DFT results

formula	symmetry	case	theory	remark	result	lab value
rutile GeO2	P42/mnm	(100) surface, 11.2 Å film	DFT (PBE)	-	ionisation energy 8.32 eV	-
arsenic(III) selenide	C2/m	-	PBE+D3(BJ)	-	V/N 22.9 Å^3/atom	volume = 23.13 Å³/atom (diffraction)
Ca$_2$Be$_4$As$_3$P	Cm	-	DFT (PBE)	doubtful	average electron effective mass 0.46 m_e	-
PdZnAl$_4$	R$\bar{3}$m	Zn$_{\mathrm{Pd}}^{0}$, 24-atom cell, μ$_i$ = μ$_i$(pure element)	PET-OMAD-S (machine-learned potential)	-	E$_f$ 1.92 eV	-